Computed values

DFT (r2SCAN) predicts that NaCdSbS3 [C2/c] (remark: without LO-TO splitting) has an ω_max(Γ) of 337 1/cm.
DFT (r2SCAN) gives BaBi6O20P4 [#2] (remark: without LO-TO splitting) an ω_max(Γ) of 1052 1/cm.
r²SCAN+rVV10 predicts that the sodium tin selenide Na4SnSe4 [#114] (remark: without LO-TO splitting) has an ω_max(Γ) of 245 1/cm.
DFT (r2SCAN) predicts that GaGe2NaO6 pyroxene (remark: without LO-TO splitting) has an ω_max(Γ) of 929 1/cm.
DFT (r2SCAN) predicts that AsBiMgO5 [#2] (remark: without LO-TO splitting) has an ω_max(Γ) of 859 1/cm.
r²SCAN+rVV10 predicts that In2Se3TeZn [#1] (remark: without LO-TO splitting) has an ω_max(Γ) of 212 1/cm.
r²SCAN+U predicts that the barium iron zirconium oxide Ba3Fe2ZrO9 [#164] (remark: has imaginary modes; without LO-TO splitting) has an ω_max(Γ) of 724 1/cm.
In experiments on GaTe (P63/mmc), the highest zone-centre phonon is 287.1 cm⁻¹ (film, micro-Raman). r²SCAN+rVV10 predicts that hexagonal gallium telluride (remark: without LO-TO splitting) has an ω_max(Γ) of 288 1/cm.
r²SCAN+U gives the strontium chromium osmium oxide Sr2CrOsO6 [#148] (remark: without LO-TO splitting) an ω_max(Γ) of 817 1/cm.
DFT (r2SCAN) predicts that CoNi7 [P-6m2] (remark: without LO-TO splitting) has an ω_max(Γ) of 291 1/cm.
In the lab, KAlMo2O8 (P-3m1) shows a highest zone-centre phonon of 1003 cm⁻¹ (powder, 295 K, Raman spectroscopy). DFT (r2SCAN) gives potassium aluminum molybdate [#164] (remark: without LO-TO splitting) an ω_max(Γ) of 1016 1/cm.
r²SCAN+rVV10 gives SeTe [#1] (remark: without LO-TO splitting) an ω_max(Γ) of 204 1/cm.